Simulation summary

defect pyrochlore O<sub>3</sub>PbSn
functional: r2SCAN meta-GGA
volume: 15.0 Å³/atom
observed: volume 15.39 Å³/atom (diffraction)

molybdenum nitride MoN (space group Cmce), without spin polarization
functional: r2SCAN meta-GGA
volume: 10.1 Å³/atom
observed: MoN (P63mc): volume 10.01 Å³/atom (diffraction)

SmPt2O4 (space group I41/a)
functional: DFT (PBE)
volume: 12.8 Å³/atom

yttrium manganese oxide Y<sub>3</sub>Mn<sub>5</sub>O<sub>12</sub> (space group Pm)
functional: r2SCAN meta-GGA
volume: 10.8 Å³/atom

cesium lead oxide Cs<sub>2</sub>Pb<sub>2</sub>O<sub>5</sub> (space group C2/m)
functional: r2SCAN meta-GGA
volume: 21.9 Å³/atom

Gd-Pd-Au compound Gd<sub>3</sub>Pd<sub>2</sub>Au<sub>7</sub> (space group P4/mmm)
functional: r2SCAN meta-GGA
volume: 19.8 Å³/atom

Y-Cu-Ga compound Y<sub>2</sub>CuGa (space group Amm2)
functional: r2SCAN meta-GGA
volume: 22.7 Å³/atom

lithium neodymium sulfide LiNdS<sub>2</sub> (space group R-3m)
functional: r2SCAN meta-GGA
volume: 22.2 Å³/atom